Calculated properties

| Formula | Symmetry | Case | experiment | Theory | Remark | Result |
|---|---|---|---|---|---|---|
| Sr3OTe2 | P-3m1 | - | - | HSE06 | - | formation energy -1.98 eV per atom |
| BeSnGe2P4 | I-4 | - | - | r2SCAN+D3(BJ) | doubtful: it includes the strain energy of another functional's geometry | formation energy 0.03 eV per atom |
| tetragonal ScAgPdIn | I-4m2, #119 | using the ScIrPdIn cell parameters | - | PBEsol | - | lowest optical phonon at the zone centre (negative if imaginary) 116.7 cm⁻¹ |
| BaMgAlSn2 | I-4m2 | - | - | HSE06 | - | volume 28.3 Å³ per atom |
| TiVC | R-3m | - | - | r2SCAN | - | resistivity times mean free path, ρλ (along c) 25.11 10⁻¹⁶ Ω m² |
| Al2PSb | P3m1 | - | - | PET-OMAD-S (machine-learned potential) | without LO-TO splitting | highest zone-center phonon 399 cm⁻¹ |
| hexagonal VWPt6 | P-6m2, #187 | - | - | LDA | - | density of states within about 0.2 eV of the Fermi level 0.687 states/eV per atom |
| tetragonal Au2InPd2Sb | P-4m2, #115 | - | - | PBEsol | - | volume 20.2 Å³ per atom |
| tetragonal Ru2NiAl3 | P4/mmm, #123 | - | - | WC | - | density of states within about 0.2 eV of the Fermi level 0.574 states/eV per atom |
| monoclinic Mg4Se3Te | Cm, #8 | under uniaxial strain of -0.5% in the [010] direction | - | PET-OMAD-S (machine-learned potential) | - | volume 27.8 Å³ per atom |
| NaBO2 | Cmc21 | -3% uniaxial strain along [010] | unstrained NaBO2 (hexagonal, R-3c): density 2.464 g/cm³ | HSE06 | - | lattice constant a 4.240 Å; lattice constant b 11.21 Å; lattice constant c 4.459 Å; density 2.062 g/cm³; mean distance to the nearest neighbour 1.578 Å; shortest distance from Na to its first shell of neighbours 2.279 Å |
| monoclinic Mg2ZrTaN4 | P2/m, #10 | - | - | PBEsol | - | lowest optical phonon at the zone centre (negative if imaginary) 130.0 cm⁻¹ |
| rhombohedral Hf2GaN | R3m, #160 | at 10 GPa | - | OFR2 | - | volume 14.4 Å³ per atom |
| orthorhombic PtPd2 | Cmcm, #63 | under uniaxial strain of -1.5% in the [001] direction | - | r2SCAN | - | volume 15.0 Å³ per atom |
| tetragonal Zr2N2O | I4/mmm, #139 | - | - | HSE06 | - | lowest optical phonon at the zone centre (negative if imaginary) 176.2 cm⁻¹ |
| rhombohedral GaAlN2 | R-3m, #166 | under uniaxial strain of +0.75% in the [0001] direction | - | HSE06 | - | calculated band gap 3.33 eV |
| L11 PdAg | R-3m | - | - | r2SCAN | - | lattice constant a 2.823 Å; lattice constant c 13.86 Å; density 11.15 g/cm³; mean distance to the nearest neighbour 2.823 Å; mean distance from Ag to its 12 nearest neighbours 2.825 Å |
| monoclinic Rb2TeBr4I2 | C2/m, #12 | - | - | HSE06 | - | calculated band gap 2.24 eV |
| trigonal Ni3AuSn2 | P-3m1, #164 | - | - | HSE06 | - | bulk modulus 153 GPa |
| trigonal ZrV3In2C2 | P3m1, #156 | - | - | PET-MAD-S 1.6 (machine-learned potential) | - | lowest optical phonon at the zone centre (negative if imaginary) 63.24 cm⁻¹ |
| monoclinic In5P4Sb | Cm, #8 | - | - | r2SCAN+D3(BJ) | - | formation energy -0.31 eV per atom |
| triclinic MgIn2SeS3 | P1, #1 | - | - | PBEsol | - | hole mass (harmonic mean over directions) 0.452 m_e; shear modulus (Hill average) 15.39 GPa; Young's modulus (Hill average) 39.36 GPa; highest zone-centre vibration of the computed cell 341.5 cm⁻¹; energy of mixing from MgIn2Se4 and MgIn2S4 in the I-4 structure 1.222 meV/atom; Poisson's ratio (Hill average) 0.279 |
| Ca3AgMg2 | P4/mmm | - | - | r2SCAN | - | volume 29.1 Å³ per atom |
| B2 TiRh | Pm-3m | - | - | MACE-MPA-0 (machine-learned potential) | without LO-TO splitting | highest zone-center phonon 139 cm⁻¹ |
| rhombohedral Cs3Li3P2 | R-3m, #166 | - | - | SCAN0 | - | calculated smallest direct gap 3.252 eV |
| rhombohedral SrNiAuCd | R3m, #160 | using the SrNiAuZn cell parameters | - | r2SCAN | - | mean distance to the nearest neighbour 2.671 Å; mean distance from the Cd site to its 6 nearest neighbours 2.613 Å |
| rhombohedral BeZn3S4 | R3m, #160 | - | - | HSE06 | - | calculated smallest direct gap 3.832 eV |
| cubic Mn2GaGe | Fm-3m, #225 | - | - | PET-OMat-S (machine-learned potential) | - | lowest optical phonon at the zone centre (negative if imaginary) 144.3 cm⁻¹ |
| trigonal CaPbWO6 | P312, #149 | - | - | r2SCAN | - | volume 14.0 Å³ per atom |
| α-TiCr2 | - | under uniaxial strain of +0.5% in the [111] direction | unstrained TiCr2 (P63/mmc): volume 14.05 Å³/atom (diffraction) | HSE06 | - | volume 13.0 Å³ per atom |
| monoclinic HfZr2MoN4 | P2/m, #10 | - | - | HSE06 | - | volume 11.3 Å³ per atom |
| rhombohedral La2InGaO6 | R-3, #148 | - | - | LDA | doubtful: it includes the strain energy of another functional's geometry | formation energy -2.83 eV per atom |